Calculated properties

Bi3As5Te6 [Pm], -2% biaxial strain in the (001) plane; N12; atomic volume: 28.9 A^3/atom
CuGaSiSe4 [Ama2]; PBEsol; atomic volume: 22.6 A^3/atom
carbon dioxide-III [Cmce]; SCAN+rVV10; atomic volume: 12.9 A^3/atom [experimental value: CO2 (Pa-3): volume 14.82 Å³/atom (150 K, diffraction)]
GeH2Cl2 [C2/m]; r2SCAN+rVV10; atomic volume: 21.2 A^3/atom
Si7C [Pm], at 5 GPa; r²SCAN; atomic volume: 16.6 A^3/atom
Ti3Mo4 [I4/mmm]; PBEsol; atomic volume: 15.5 A^3/atom
Hg4CdSe2Te3 [R3m]; PBEsol; atomic volume: 32.2 A^3/atom
Nb10Mo [C2/m], at 6 GPa; PET-OMat-S (machine-learned potential); atomic volume: 17.5 A^3/atom
Ta4VWMn2 [P4/mmm], +3% biaxial strain in the (001) plane; PET-MAD-S 1.6 (machine-learned potential); atomic volume: 16.0 A^3/atom
Ca3SbBrCl2 [P4/mmm]; HSE06; atomic volume: 31.3 A^3/atom
ZrN2O6F2 [P-3m1]; HSE06+D3; atomic volume: 12.1 A^3/atom
Au4TeSe5 [I4/m]; MACE-MPA-0 (machine-learned potential); atomic volume: 22.1 A^3/atom
CoAl2 [Fm-3m]; r²SCAN; atomic volume: 14.7 A^3/atom
Rb3CoH6 [Fm-3m]; r²SCAN; atomic volume: 15.3 A^3/atom
Pt4NiCuGa2 [P4/mmm]; HSE06; atomic volume: 13.8 A^3/atom
W2Mo5Co [Pmmm]; EAM (force field); atomic volume: 15.4 A^3/atom